When full-Heusler MnNi2Sb is calculated with r2SCAN, the density of states within about 0.2 eV of the Fermi level is 0.498 states/eV per atom, the mean Fermi velocity is 4.777 10⁵ m/s, the spin polarisation near the Fermi level is -14.36 % and the largest spin moment on one atom is 3.925 μB.

When Sn2S3Se (Ima2) (+0.5% biaxial strain in the (001) plane) is calculated with PET-OMat-S (machine-learned potential), the volume is 25.3 Å³ per atom.

We ran GFN1-xTB (tight binding) on hexagonal indium nitride (-2.25% biaxial strain in the (11-20) plane) (remark: without LO-TO splitting) and found that its top optical phonon is 443 cm⁻¹. When InN (F-43m) is measured, the highest zone-centre phonon is 457 cm⁻¹ (film, Raman scattering).

When InGaAlSb3 (indium gallium aluminum antimonide) (P3m1) (+2.25% uniaxial strain along [1-100]) is calculated with r2SCAN, the volume is 31.5 Å³ per atom.

When Al2AsSb (P-4m2) is calculated with LDA, the energy of formation is -0.32 eV per atom.

When CaBaTi2O6 (Pmm2) is calculated with PBEsol (remark: doubtful), the lattice constant c is 4.059 Å.

When hexagonal germanium dioxide is calculated with PBEsol, the calculated band gap is 3.19 eV. Experiment gives it a band gap of 6.6 eV (hexagonal, quartz type).

We ran PBEsol on Cr2Pt2SnSb (chromium platinum tin antimonide) (R3m) (remark: not the ground state) and found that its density is 10.65 g/cm³, its mean distance to the nearest neighbour is 2.637 Å, its lattice constant a is 4.324 Å, its lattice constant c is 21.22 Å and its mean distance from the Cr site to its 4 nearest neighbours is 2.650 Å.